Calculations on NbSe2Br2 (C2/m, monoclinic) with r2SCAN+rVV10 yield a density of 5.30 g/cm³, an energy above competing phases of -18 meV/atom and a cohesive energy of 3.93 eV/atom. Calculations on Ba2O(O2) (P4mm, tetragonal) with r²SCAN yield a largest coupling of a shear thickness vibration of 0.1 %. Calculations on Ba3PbO5 (Amm2) with a learned potential, harmonic, on a structure that the potential relaxed and DFT didn't yield a lowest optical phonon at Γ (negative if imaginary) by a learned potential of -38 cm⁻¹, a highest phonon at Γ without the LO shift by a learned potential of 648 cm⁻¹, a lowest phonon among the waves that double the cell (negative if imaginary) by a learned potential of -58 cm⁻¹, a most imaginary phonon (negative, or 0 if there is none) by a learned potential of -58 cm⁻¹ and a top of the phonon spectrum by a learned potential of 740 cm⁻¹. With Pollmann-Büttner model on r2SCAN+rVV10, with the ions' screening, we obtain for CsCl-type TlI (Pm-3m) a binding energy of the direct exciton with the ions' screening of 0.0057 eV and a radius of the direct exciton with the ions' screening of 36.0 Å. Calculations on Sr2RhH2 (I4/mmm) with r²SCAN yield a resistivity at 300 K of a square wire 8 nm wide in r2SCAN of 54.8 μΩ cm. With r²SCAN, we obtain for K8Hf4Te3F18 (P63/m) a formation energy of -3.19 eV/atom. With HSE06, we obtain for HgMoO4 (C2/c) a calculated band gap of 3.57 eV. With r²SCAN, we obtain for FrB3O5 (C2/c) a volume of 12.1 Å³/atom. With PBEsol, we obtain for Hf3N (R-3c, rhombohedral) a rise of the phonon-limited resistivity with temperature at 300 K of 0.38 % per K. Calculations on scheelite-type lead tungsten oxide with r²SCAN yield a magnetic moment of 0.00 μB/atom. With r2SCAN, of the electrons alone, at long wavelengths, we obtain for CuScS2 (P3m1, trigonal) a refractive index of 3.056 and a birefringence of 0.003. With PBEsol, we obtain for Mg2AuAl3 (P63/mmc, hexagonal) a magnetic moment of 0.00 μB/atom. With r2SCAN+rVV10, we obtain for KScTe2 (R3m, rhombohedral) a formation energy of -1.47 eV/atom. With r2SCAN+rVV10, we obtain for RbInO2 (P63/mmc) a density of 6.30 g/cm³, an energy above competing phases of -73 meV/atom and a cohesive energy of 4.09 eV/atom. With r²SCAN, we obtain for norsethite barium magnesium carbonate (R-3c, rhombohedral) a volume of 12.2 Å³/atom. As measured, BaMg(CO3)2 (R32) has a volume of 12.19 Å³/atom (diffraction). With HSE06, we obtain for Sb2AsS2 (C2/m) a calculated least direct gap of 0.84 eV. With r²SCAN, we obtain for PaCoC2 (Amm2, orthorhombic) a magnetic moment of 0.00 μB/atom. Calculations on Ho2CdSb4 (P-4m2, tetragonal) with r2SCAN+rVV10 yield a volume of 27.4 Å³/atom. With r²SCAN, we obtain for K2Sr(CO3)2 (R-3m, rhombohedral) (remark: without LO-TO splitting) a highest zone-center phonon of 1427 cm-1. With r2SCAN+rVV10, we obtain for Na2LiGa3Te6 (I-42d) a calculated band gap of 2.05 eV. Calculations on CsNaZrTe3 (Cmcm) with r²SCAN yield a magnetic moment of 0.00 μB/atom. With r²SCAN, we obtain for NaLaNb4O12 (P2, monoclinic) a magnetic moment of 0.00 μB/atom. Calculations on SrTl3 (I4/mmm, tetragonal) with r²SCAN yield a width of the hyperbolic range of photon energy of 0.00 eV, a chroma C* of 4, a lightness L* of 91, a redness a* of -4, a yellowness b* of 0.00 and a least plasma energy over polarisations of 5.58 eV. With HSE06, we obtain for CsBi3O5 (R3m, rhombohedral) a calculated least direct gap of 2.73 eV. Calculations on thallium pyrovanadate (Tl4V2O7) (R-3m, rhombohedral) with r²SCAN yield a magnetic moment of 0.00 μB/atom. Calculations on Na2HgO2 (I4/mmm) with r²SCAN yield a static dielectric constant of 6.4. With r²SCAN, we obtain for NaNiSb2 (P-3m1) a formation energy of -0.34 eV/atom. With PBEsol, we obtain for CeOs4P12 (Im-3, cubic) a magnetic moment of 0.00 μB/atom. Calculations on CaSc2S4 (P21/m, monoclinic) with r²SCAN yield a calculated band gap of 1.20 eV. Calculations on calcium nitride bromide (Ca2NBr) (R-3m, rhombohedral) with r2SCAN+rVV10 yield a volume of 20.1 Å³/atom. With vdW-DF3-opt2, we obtain for ordered SnTe0.25Se0.75 (Pm, monoclinic) a density of 6.13 g/cm³ and an energy above competing phases of 20 meV/atom. With r2SCAN+rVV10, we obtain for NbI2Cl3 (P21, monoclinic) a formation energy of -1.10 eV/atom.